Simulation summary

When ScNbCo4 (F-43m, No. 216) is calculated with optPBE-vdW, the electronic density of states near the Fermi level (within about 0.2 eV) is 1.330 states/eV per atom.
We ran MACE-MPA-0 (machine-learned potential) on YNb3Al8 (R3m) and found that its compression modulus is 148 GPa.
We ran RPA@r2SCAN on Sr2MgH6 (P-3m1, No. 164) and found that its enthalpy of formation is -0.53 eV per atom.
We ran PBEsol+D3 on wurtzite beryllium sulfide (P63mc, No. 186) (biaxial ε∥ = +1%, (0001) plane) and found that its calculated smallest direct gap is 5.111 eV.
We ran HSE06 on CdZn3Se4 (P-4m2, No. 115) (remark: without LO-TO splitting) and found that its highest Γ-point phonon frequency is 231 cm^-1.
When L12 Pt3Cd (biaxial ε∥ = +0.8%, (001) plane) is calculated with PBEsol, the lowest Γ-point phonon frequency excluding acoustic modes (imaginary reported as negative) is 110.0 cm^-1.
We ran HSE06 on MgZn4SSe4 (I-4m2) (on the lattice of CdZn4SSe4) and found that its calculated E_gap is 2.59 eV.
We ran HSE06 on Ti2ZnNi3Al2 (P-4m2, No. 115) and found that its electronic density of states near the Fermi level (within about 0.2 eV) is 0.382 states/eV per atom.
We ran PBEsol on MgSnSeO6 (P312, No. 149) and found that its cell volume per atom is 11.1 Å³/atom.
We ran HSE06 on chalcopyrite ZnGeSb2 and found that its enthalpy of formation is -0.07 eV per atom.
We ran HSE06 on ZrPd2 (I4/mmm, No. 139) and found that its calculated E_gap is 0.00 eV.
We ran PET-OMat-S (machine-learned potential) on CaPdO3 (R-3, No. 148) and found that its lowest Γ-point phonon frequency excluding acoustic modes (imaginary reported as negative) is 187.8 cm^-1, its direction-averaged lattice contribution to the thermal conductivity at 300 K is 9.434 W m⁻¹ K⁻¹, its lattice contribution to the thermal conductivity normal to the c axis at 300 K is 10.58 W m⁻¹ K⁻¹, its lattice contribution to the c-axis thermal conductivity at 300 K is 7.147 W m⁻¹ K⁻¹ and its isotopically pure lattice thermal conductivity κ_pure at 300 K, averaged over x, y and z is 9.539 W m⁻¹ K⁻¹.
When tetragonal zircon BVO (I41/amd, No. 141) is calculated with HSE06, the calculated E_gap is 3.86 eV.
We ran PBEsol on Y2ScIn2 (Immm, No. 71) and found that its cell volume per atom is 26.6 Å³/atom.
We ran optB88-vdW on CuZn2AlSe4 (I-42m, No. 121) and found that its electron band mass is 0.11 m₀.
When strontium zinc oxide (SrZnO2) (R-3m, No. 166) (biaxial ε∥ = +2%, (10-10) plane) is calculated with PBEsol+U, the calculated E_gap is 2.18 eV. In the lab, SrZnO2 (Pnma) shows a band gap of 3.95 eV (nanostructure, optical absorption edge).
We ran PBEsol on Al3PSb2 (I-4m2, No. 119) (pressurized to 6 GPa) (remark: without LO-TO splitting) and found that its highest Γ-point phonon frequency is 421 cm^-1.
We ran PBEsol+D3(BJ) on In2AlN3 (P3m1, No. 156) (pressurized to 5 GPa) and found that its cell volume per atom is 13.0 Å³/atom.
When SrMnGe (P4/nmm, No. 129) is calculated with PBEsol+DMFT, the largest local d moment surviving at long times in the paramagnet is 2.566 μB and the max. d-shell μ_inst is 3.000 μB.
When Y2S3 (Fddd) is calculated with DD-RSH-CAM, the calculated smallest direct gap is 3.375 eV. Experiment gives Y2S3 (monoclinic, P21/m) a band gap of 2.58 eV.
When In2GaP2As (I-4m2, No. 119) is calculated with PBEsol (remark: without LO-TO splitting), the highest Γ-point phonon frequency is 327 cm^-1.
We ran PBEsol on WMo3 (P4/nmm) and found that its cell volume per atom is 15.4 Å³/atom.
When Ga5P2As3 (I-4m2, No. 119) is calculated with r²SCAN, the cell volume per atom is 21.7 Å³/atom.
When In2AlAsSb2 (P3m1, No. 156) (+2% biaxial strain in (0001), no Poisson relaxation) is calculated with PET-OMat-S (machine-learned potential), the lowest Γ-point phonon frequency excluding acoustic modes (imaginary reported as negative) is 21.98 cm^-1.
When SrPdO3 (Cmcm, No. 63) is calculated with r²SCAN (remark: doubtful), the relative permittivity εr (electronic contribution, averaged over directions) is 8.522 and the directionally averaged long-wavelength refractive index is 2.919.
When MnZnCl2 (C2/m, No. 12) is calculated with PBEsol+SOC, the maximum site-projected spin moment is 4.332 μB and the largest magnitude of the atomic orbital moment μL is 0.005 μB.
When MgZnSSe (R3m) (-1.6% biaxial strain in the (10-10) plane) is calculated with r²SCAN, the elastic strain energy is 3.885 meV/atom and the direction-averaged in-plane stress σip (positive for tension) is -1.670 GPa.
When Pd5Sn (C2/m, No. 12) is calculated with PET-OMat-S (machine-learned potential), the cell volume per atom is 16.0 Å³/atom.
We ran rVV10 on RuAlCl6 (R-3m, No. 166) (uniaxially strained by +2% along [0001], zero transverse strain) (remark: not the ground state; doubtful: the run may have ended in a false, metastable or unconverged electronic or spin state) and found that its maximum phonon frequency at Γ (simulation cell) is 482.9 cm^-1.
We ran PBEsol on Mg2SnGeN4 (Pmn21, No. 31) (-0.5% axial strain in the [100] direction) and found that its lowest Γ-point phonon frequency excluding acoustic modes (imaginary reported as negative) is 100.7 cm^-1, its relative permittivity εr (electronic contribution, averaged over directions) is 5.653 and its directionally averaged long-wavelength refractive index is 2.378.
We ran r²SCAN on Ba2Zn3 (R-3m, No. 166) (in the Ba2Au3 lattice) and found that its (ρλ)_c is 34.47 10⁻¹⁶ Ω m².
When In2PdNi (P4/mmm) is calculated with HSE06, the calculated E_gap is 0.00 eV.